{"formula": "Co2C", "sg": "Pnnm", "case": "uniaxial strain ε = -0.8% along [001]", "xc": "r2SCAN", "mean atomic volume [Å³/atom]": 8.9, "measured": "unstrained Co2C (Pnnm): volume 9.38 Å³/atom (diffraction)"}
{"formula": "V3Nb3Ge2Si", "sg": "P-62m", "case": "spins ferromagnetic", "xc": "r2SCAN", "mean atomic volume [Å³/atom]": 15.3}
{"formula": "Sc2Si4O11", "sg": "P-1", "case": "uniaxial strain ε = -0.8% along [100]", "xc": "rev-vdW-DF2", "mean atomic volume [Å³/atom]": 14.6}
{"formula": "AuPb", "sg": "P6_3/mmc", "xc": "optB88-vdW", "mean atomic volume [Å³/atom]": 27.3}
{"formula": "NiAs-type NbS", "xc": "r2SCAN", "mean atomic volume [Å³/atom]": 15.6, "measured": "volume 15.42 Å³/atom (diffraction)"}
{"formula": "CaCuO2", "sg": "P2_1/m", "case": "at a pressure of 6 GPa", "xc": "HSE06", "mean atomic volume [Å³/atom]": 11.8}
{"formula": "SbSe", "sg": "Imm2", "xc": "r²SCAN+D3(BJ)", "mean atomic volume [Å³/atom]": 29.1}
{"formula": "GeTiSe3", "sg": "R-3", "xc": "r²SCAN+D3(BJ)", "mean atomic volume [Å³/atom]": 22.7}
{"formula": "Ti2NbTe4", "sg": "C2/m", "case": "(001) in-plane biaxial strain of +1.5%", "xc": "PET-OMat-S (machine-learned potential)", "mean atomic volume [Å³/atom]": 25.0}
{"formula": "La4NiO8", "sg": "Cmmm", "case": "uniaxial strain ε = -0.5% along [001]", "xc": "r2SCAN", "mean atomic volume [Å³/atom]": 13.7}
{"formula": "KScTe4", "sg": "P4/nbm", "xc": "PET-OMat-S (machine-learned potential)", "mean atomic volume [Å³/atom]": 32.9}
{"formula": "InSbSe2", "sg": "R3m", "xc": "rVV10", "mean atomic volume [Å³/atom]": 29.4}
{"formula": "Ga3Al5P7As", "sg": "R3m", "case": "-1.5% biaxial strain in the (0001) plane", "xc": "HSE06", "mean atomic volume [Å³/atom]": 20.2}
{"formula": "UBC", "sg": "Cmcm", "case": "(001) in-plane biaxial strain of +2.4%", "xc": "r2SCAN", "mean atomic volume [Å³/atom]": 12.2}
{"formula": "MgSn", "sg": "Pm-3m", "xc": "WC", "mean atomic volume [Å³/atom]": 24.2}
{"formula": "CaIrO3-type MgGeO3", "case": "(001) in-plane biaxial strain of -1%", "xc": "rigid-ion Morse (force field)", "mean atomic volume [Å³/atom]": 9.3, "measured": "unstrained MgGeO3 (C2/c): volume 10.88 Å³/atom (293 K, diffraction)"}